Calculations on Hf2ZrWN4 [Pmm2] with DFT (r2SCAN) yield a density of states within about 0.2 eV of the Fermi energy of 0.350 states/eV per atom. With DFT-PBEsol, we obtain for ordered Ga0.4Al0.6N [R3m] an isotropic aggregate VS of 5.036 km s⁻¹ and an elastic Debye temperature θD of 752.8 K. With DFT-PBEsol, we obtain for Ga4SiGe3O14 [R-3m] a cell volume per atom of 9.4 Å³/atom. With DFT (r2SCAN), we obtain for LaLuS2 [R3m] a formation energy of -2.25 eV/atom. Calculations on SrPb5Te6 [C2/m] (ε_biax = +4.5% in the (010) plane, all other strains zero) with DFT-PBEsol yield a softest optical mode frequency at q = 0 (negative if unstable) of -38.68 cm^-1. Calculations on VTi2SiC4 [P3m1] with PBEsol+DMFT yield a largest lasting magnetic moment of any d shell in the paramagnetic regime of 0.144 μ_B, a largest instantaneous d-electron local moment of 1.657 μ_B and an effective mass enhancement of 1.115. With r2SCAN+D3(BJ), we obtain for zinc(II) bromide (ZnBr2) [P-3m1] a softest optical mode frequency at q = 0 (negative if unstable) of 78.34 cm^-1. Calculations on Mo2Ru3Ag2Rh [Amm2] with PET-OMat-S (machine-learned potential) yield a formation energy of 0.26 eV/atom. Calculations on In5AlP2As4 [R3] with DFT-PBEsol yield a harmonic average of the effective mass of holes over crystal directions of 0.088 m₀, a G_VRH of 29.63 GPa, an E_Hill of 76.60 GPa, a C11 of 104.5 GPa, a C12 of 45.04 GPa and a C13 of 33.37 GPa. Calculations on Li2SrPbAs2 [P-3m1] with SevenNet-l3i5 (machine-learned potential) yield a softest optical mode frequency at q = 0 (negative if unstable) of 46.16 cm^-1. With LMBJ, we obtain for Hg2SiSeS3 [P1] a harmonic average of the effective mass of holes over crystal directions of 0.912 m₀. With DFT-PBEsol, we obtain for NiSnO3 [R-3] (-0.75% uniaxial strain along [11-20]) a maximum spin magnetic moment on a single atom of 1.568 μ_B, a strain energy per atom of 0.391 meV per atom and a uniaxial stress (tension positive) of -1.506 GPa. With MACE-MPA-0 (machine-learned potential), we obtain for SrSnV2O8 [P-3m1] (biaxially strained by -3% in the (11-20) plane) a cell volume per atom of 15.7 Å³/atom. With MS1, we obtain for RbK2H2F [I4/mmm] a harmonic average of the effective mass of holes over crystal directions of 1.656 m₀. Calculations on SnHf2SiO8 [C2/m] (on the lattice of SnGe2SiO8) with B3LYP yield a calculated band-gap energy of 4.76 eV. With r2SCAN+rVV10, we obtain for GeSbTe3 [P21/m] (at 2 GPa) (remark: doubtful) a density of states within about 0.2 eV of the Fermi energy of 0.516 states/eV per atom. With DFT (r2SCAN), we obtain for InCu [P63/mmc] a density of states within about 0.2 eV of the Fermi energy of 0.426 states/eV per atom and a Fermi velocity averaged over the Fermi surface of 10.63 10⁵ m/s. Calculations on SrZnInGa2 [Imm2] with optB88-vdW yield a formation energy of -0.38 eV/atom. Calculations on CdAlSbSe [R3m] with PET-OMAD-S (machine-learned potential) yield a cell volume per atom of 28.5 Å³/atom. With DFT-PBEsol, we obtain for ordered Sn0.375Si0.625 [Cm] a cell volume per atom of 24.9 Å³/atom. Calculations on stannous telluride (SnTe) [P42/mmc] (fixed PtTe cell) with rev-vdW-DF2 (remark: doubtful) yield a density of states within about 0.2 eV of the Fermi energy of 0.528 states/eV per atom. Calculations on barium metatitanate (BaTiO3) [C2221] with DFT-PBEsol yield a cell volume per atom of 13.0 Å³/atom. When BaTiO3 (R3m) is measured, the volume is 12.84 Å³/atom (diffraction). With PET-OMAD-S (machine-learned potential), we obtain for Hf2GeC [P4/mmm] a cell volume per atom of 15.8 Å³/atom. Calculations on RbKPdBr4 [Pmmm] (external pressure of 3 GPa) with DFT (r2SCAN) yield a cell volume per atom of 30.5 Å³/atom.